We ran r2SCAN+U on α-Ga2O3 and found that its average volume per atom is 10 Å³ per atom. Experiment gives Ga2O3 (C2/m) a volume of 10.44 Å³/atom (273 K, diffraction).